Simulation summary

According to PBEsol, MgS4Sc2 [#12] has a V/N of 19 Å³/atom. When MgS4Sc2 (Fd-3m) is measured, the volume is 21.43 Å³/atom (diffraction).